Simulation summary

- GaAl2BN4 (I-42m): DFT-PBEsol bulk modulus 230 GPa
- rock-salt TaC (Fm-3m): DFT (LDA) volume 10.8 Å³ per atom [experimental value: volume 11.04 Å³/atom (diffraction)]
- Ba (I4/mmm): DFT-PBEsol resistivity at 300 K 30.4 μΩ cm [experimental value: Ba (Im-3m): resistivity 34.3 μΩ cm (300 K, 99.5% purity)]
- Sc2PC2 (I4/mmm): r2SCAN+rVV10 volume 12.6 Å³ per atom